First-principles data

formula  symmetry  system  functional  remark  result  expt.
NaCrS2  R-3m, no. 166  ε_biaxial = -3%, strain plane (0001)  PBEsol  -  lattice parameter along the a axis 3.431 Å; lattice constant c 19.72 Å  unstrained NaCrS2 (caswellsilverite, R-3m): a = 3.55, c = 19.5 Å
Ba2ZrTiO6  Fm-3m, no. 225  Pb_Ba, sublattice concentration 1/8  SCAN  doubtful: it includes the strain energy of another functional's geometry  substitutional energy 4.66 eV  -
β-NaS  -  -  PBE  -  mean atomic volume 22.6 A^3/atom  NaS (R-3m): volume 26.23 Å³/atom (diffraction)
Lu2AlGaB8  Amm2, no. 38  V_Lu^{×}, 24-atom host supercell  PBEsol  -  density of states within about 0.4 eV of the Fermi energy 0.149 states/eV per atom  -
hcp Co(0001)  -  8.0 Å thick film  PBE  -  magnetic moment 1.72 Bohr magnetons per atom  -
SnGe3Si2N8  Pm  neutral N interstitial, 28-atom cell  r2SCAN  -  total spin moment per cell 1 μ_B; largest single-site spin moment (m_max) 0.269 μ_B  -
WS2  -  As substituting for S in a sheet, 12.5% As  HSE06  -  calculated widest DOS gap near the Fermi level E_F 1.800 eV; calculated E_gap (HOMO-LUMO) 0.000 eV  -
Ta3Hf5Si8  Pmm2, no. 25  -  rVV10  -  density of states within about 0.4 eV of the Fermi energy 0.491 states/eV per atom  -
W3MoO12  Pmm2  Ta substituting for W (site 2 of 2), 1 in 6  PBEsol  -  lattice parameter along the a axis 5.332 Å; b lattice parameter 10.65 Å; lattice constant c 3.956 Å; average distance from the dopant site to its 5 nearest neighbors 1.934 Å; ΔV_atom/V_atom 1.033 %  -
Sb2Se2Te  R3m, no. 160  isolated sheet, number of layers: 3  LAK  doubtful  ionization potential (IP) 5.37 eV  -
ZrGeTe4  Cmc21, no. 36  V_Te^{×} (site 1 of 4), 36-atom supercell, referenced to the pure elements  PW91  doubtful: it includes the strain energy of another functional's geometry  defect formation energy 0.53 eV  -
Mo2S3Se  Pmn21  sheet, 1 layer  LDA  doubtful: it includes the strain energy of another functional's geometry  ΔH_f -0.96 eV/atom  -